Within r2SCAN+D3(BJ), I2Cl (#1) is found to have a lattice parameter a of 4.708 Å, a cell length b of 5.385 Å, a unit-cell parameter c of 9.646 Å, a theoretical density of 4.032 g/cc, a mean nearest-neighbor separation of 2.644 Å and a mean nearest-neighbor distance d_NN(Cl) of 2.533 Å.
Within HSE06, Pb2SeTe (#25) (under uniaxial strain of +0.8% in the [010] direction) is found to have a lattice parameter a of 4.477 Å, a cell length b of 6.408 Å, a unit-cell parameter c of 4.576 Å, a theoretical density of 7.854 g/cc, a mean nearest-neighbor separation of 3.059 Å and a minimum first-shell coordination distance d_min of Pb of 2.963 Å.
indium gallium aluminum antimonide (InGaAl2Sb4) (#8) was studied in HSE06, where its lattice parameter a equals 14.67 Å, its cell length b equals 4.420 Å, its unit-cell parameter c equals 7.661 Å, its theoretical density equals 4.924 g/cc, its mean nearest-neighbor separation equals 2.680 Å and its lattice angle β of the conventional cell equals 100.0 °.
Within r²SCAN, intermetallic Ba2MgBi2 (#36) is found to have a lattice parameter a of 5.013 Å, a cell length b of 18.75 Å, a unit-cell parameter c of 8.641 Å, a theoretical density of 5.863 g/cc and a mean nearest-neighbor separation of 3.201 Å.
cesium lithium gold fluoride (Cs2LiAuF6) (#139) was studied in r²SCAN, where its lattice parameter a equals 6.091 Å, its unit-cell parameter c equals 9.426 Å, its theoretical density equals 5.543 g/cc, its mean nearest-neighbor separation equals 2.133 Å, its minimum first-shell coordination distance d_min of Au equals 1.940 Å and its maximum first-shell bond length around gold equals 1.940 Å.
francium cadmium chloride (FrCdCl3) (#221) was studied in HSE06, where its lattice parameter a equals 5.310 Å, its theoretical density equals 4.901 g/cc, its mean nearest-neighbor separation equals 2.875 Å and its mean nearest-neighbour (NN) distance of chlorine for a coordination number of 2 equals 2.655 Å.
chalcopyrite BeSiN2 (at 7.5 GPa) was studied in r²SCAN, where its lattice parameter a equals 4.010 Å, its unit-cell parameter c equals 8.050 Å, its theoretical density equals 3.341 g/cc, its mean nearest-neighbor separation equals 1.734 Å, its minimum first-shell coordination distance d_min of Si equals 1.729 Å and its maximum first-shell bond length around silicon equals 1.729 Å. Experimentally, BeSiN2 (wurtzite, P63mc) at ambient pressure has a density of 3.24 g/cm³ (X-ray density).
Within HSE06, barium lanthanum silver sulfide (BaLaAgS3) (#63) is found to have a lattice parameter a of 4.249 Å, a cell length b of 13.80 Å, a unit-cell parameter c of 10.80 Å, a theoretical density of 5.041 g/cc, a mean nearest-neighbor separation of 2.702 Å and a minimum first-shell coordination distance d_min of S of 2.525 Å.
indium gallium phosphide (In3GaP4) (#6) was studied in r²SCAN, where its lattice parameter a equals 6.723 Å, its cell length b equals 4.080 Å, its unit-cell parameter c equals 7.091 Å, its theoretical density equals 4.594 g/cc, its mean nearest-neighbor separation equals 2.462 Å and its lattice angle β of the conventional cell equals 90.01 °.
intermetallic TiIr7 (#225) was studied in r²SCAN, where its lattice parameter a equals 7.693 Å, its theoretical density equals 20.33 g/cc and its mean nearest-neighbor separation equals 2.720 Å.
intermetallic NiCuAl2 (#119) was studied in r²SCAN, where its lattice parameter a equals 3.590 Å, its unit-cell parameter c equals 7.699 Å, its theoretical density equals 5.898 g/cc and its mean nearest-neighbor separation equals 2.538 Å.
Within r²SCAN, iridium nickel silicide (IrNiSi4) (#166) is found to have a lattice parameter a of 3.916 Å, a unit-cell parameter c of 19.22 Å, a theoretical density of 7.087 g/cc and a mean nearest-neighbor separation of 2.363 Å.
Within r²SCAN, intermetallic Nb6Cu3Ag (#38) is found to have a lattice parameter a of 4.690 Å, a cell length b of 4.689 Å, a unit-cell parameter c of 14.71 Å, a theoretical density of 8.787 g/cc, a mean nearest-neighbor separation of 2.729 Å and a minimum first-shell coordination distance d_min of Ag of 2.658 Å.
ZnSiN2 (I-42d) (+0.5% biaxial strain in the (001) plane) was studied in r²SCAN, where its lattice parameter a equals 4.466 Å, its unit-cell parameter c equals 8.255 Å, its theoretical density equals 4.901 g/cc, its mean nearest-neighbor separation equals 1.822 Å, its minimum first-shell coordination distance d_min of N equals 1.747 Å and its maximum first-shell bond length around nitrogen equals 1.747 Å.
Within r2SCAN+rVV10, HfZrS2Te2 (P-3m1) (+1.5% biaxial strain in the (0001) plane) is found to have a lattice parameter a of 3.851 Å, a unit-cell parameter c of 12.63 Å, a theoretical density of 6.033 g/cc, a mean nearest-neighbor separation of 2.735 Å, a minimum first-shell coordination distance d_min of Hf of 2.861 Å and a maximum first-shell bond length around hafnium of 2.861 Å.
Within r²SCAN, La6Sn3O2 (I4/mmm) is found to have a lattice parameter a of 4.926 Å, a unit-cell parameter c of 26.54 Å, a theoretical density of 6.300 g/cc and a mean nearest-neighbor separation of 2.723 Å.
Within r²SCAN, KTlCd2F4Cl2 (#107) (at 1 GPa) is found to have a lattice parameter a of 6.184 Å, a unit-cell parameter c of 10.72 Å, a theoretical density of 4.984 g/cc, a mean nearest-neighbor separation of 2.386 Å and an average distance from the K site to its 4 nearest neighbors of 2.711 Å.
Al2B4N3P3 (#21) was studied in r²SCAN, where its lattice parameter a equals 4.504 Å, its cell length b equals 13.43 Å, its unit-cell parameter c equals 4.056 Å, its theoretical density equals 3.143 g/cc and its mean nearest-neighbor separation equals 1.767 Å.
tin selenide (SnSe2) (#166) (at 1.5 GPa) was studied in r2SCAN+rVV10, where its lattice parameter a equals 3.800 Å, its unit-cell parameter c equals 18.34 Å, its theoretical density equals 6.010 g/cc, its mean nearest-neighbor separation equals 2.699 Å, its minimum first-shell coordination distance d_min of Se equals 2.699 Å and its maximum first-shell bond length around selenium equals 2.699 Å. As measured, SnSe2 (trigonal, P-3m1) at ambient pressure has a density of 6.01 g/cm³.
scandium aluminum nitride (ScAlN2) (#166) (at 8 GPa) was studied in r²SCAN, where its lattice parameter a equals 3.008 Å, its unit-cell parameter c equals 14.62 Å, its theoretical density equals 4.348 g/cc, its mean nearest-neighbor separation equals 2.093 Å, its minimum first-shell coordination distance d_min of N equals 2.063 Å and its maximum first-shell bond length around nitrogen equals 2.183 Å.
delafossite AgAlO2 (R-3m) (+1% biaxial strain in the (0001) plane) was studied in r²SCAN, where its lattice parameter a equals 2.908 Å, its unit-cell parameter c equals 18.33 Å, its theoretical density equals 6.191 g/cc, its mean nearest-neighbor separation equals 1.973 Å, its minimum first-shell coordination distance d_min of O equals 1.927 Å and its maximum first-shell bond length around oxygen equals 2.109 Å. Experiment gives unstrained AgAlO2 (3-layer polytype, R-3m) a = 2.887, c = 18.316 Å (powder XRD).
Within r²SCAN, inverse Heusler Mn2RuSn (#216) ((111) in-plane biaxial strain of -0.5%) is found to have a lattice parameter a of 6.296 Å, a theoretical density of 8.776 g/cc, a mean nearest-neighbor separation of 2.720 Å, a minimum first-shell coordination distance d_min of Sn of 2.723 Å, a maximum first-shell bond length around tin of 2.736 Å and a strain perpendicular to the (111) plane of 0.285 %.
tantalum oxide (TaO) (#129) (under uniaxial strain of -1.2% in the [001] direction) was studied in r²SCAN, where its lattice parameter a equals 2.858 Å, its unit-cell parameter c equals 5.567 Å, its theoretical density equals 14.38 g/cc, its mean nearest-neighbor separation equals 2.190 Å, its minimum first-shell coordination distance d_min of Ta equals 2.190 Å and its maximum first-shell bond length around tantalum equals 2.359 Å.
In2BP3 (#119) was studied in r²SCAN, where its lattice parameter a equals 3.769 Å, its unit-cell parameter c equals 17.23 Å, its theoretical density equals 4.524 g/cc, its mean nearest-neighbor separation equals 2.317 Å, its minimum first-shell coordination distance d_min of B equals 2.151 Å and its maximum first-shell bond length around boron equals 2.151 Å.
Within r²SCAN, Ta2CrIr (P4/mmm) (at 8 GPa) is found to have a lattice parameter a of 3.097 Å, a unit-cell parameter c of 6.216 Å, a theoretical density of 16.88 g/cc, a mean nearest-neighbor separation of 2.658 Å, a minimum first-shell coordination distance d_min of Ta of 2.630 Å and a maximum first-shell bond length around tantalum of 3.303 Å.
MgCdSSe (P3m1) was studied in GGA-PBEsol, where its lattice parameter a equals 4.173 Å, its unit-cell parameter c equals 6.737 Å, its theoretical density equals 4.050 g/cc, its mean nearest-neighbor separation equals 2.497 Å, its minimum first-shell coordination distance d_min of S equals 2.446 Å and its maximum first-shell bond length around sulfur equals 2.541 Å.
Within r²SCAN, Sc2SbBi (P63/mmc) is found to have a lattice parameter a of 4.210 Å, a unit-cell parameter c of 13.82 Å, a theoretical density of 6.588 g/cc, a mean nearest-neighbor separation of 2.961 Å, a minimum first-shell coordination distance d_min of Bi of 3.025 Å and a maximum first-shell bond length around bismuth of 3.025 Å.
Within r²SCAN, wurtzite BP (P63mc) (+1% uniaxial strain along [11-20]) is found to have a lattice parameter a of 3.193 Å, a unit-cell parameter c of 5.288 Å, a theoretical density of 2.956 g/cc, a mean nearest-neighbor separation of 1.958 Å, a minimum first-shell coordination distance d_min of P of 1.958 Å and a maximum first-shell bond length around phosphorus of 1.980 Å. When unstrained BP (sphalerite, F-43m) is measured, the density is 2.97 g/cm³ (theoretical (X-ray) density).
Within r2SCAN+D3(BJ), ZrSn2S2Se4 (#156) is found to have a lattice parameter a of 3.764 Å, a unit-cell parameter c of 18.34 Å, a theoretical density of 5.229 g/cc and a mean nearest-neighbor separation of 2.647 Å.
Within r²SCAN, intermetallic ScZrNiZn (#99) is found to have a lattice parameter a of 3.231 Å, a unit-cell parameter c of 6.575 Å, a theoretical density of 6.296 g/cc, a mean nearest-neighbor separation of 2.787 Å and a mean nearest-neighbour (NN) distance of nickel for a coordination number of 8 of 2.766 Å.
iridium tin telluride (IrSnTe4) (#12) (under uniaxial strain of +1.5% in the [001] direction) was studied in r²SCAN, where its lattice parameter a equals 13.31 Å, its cell length b equals 4.078 Å, its unit-cell parameter c equals 7.343 Å, its theoretical density equals 7.908 g/cc, its mean nearest-neighbor separation equals 2.728 Å and its minimum first-shell coordination distance d_min of Sn equals 2.958 Å.
Within r²SCAN, magnesium cadmium tin oxide (MgCd3Sn2O8) (#166) is found to have a lattice parameter a of 6.335 Å, a unit-cell parameter c of 16.00 Å, a theoretical density of 6.511 g/cc and a mean nearest-neighbor separation of 2.049 Å.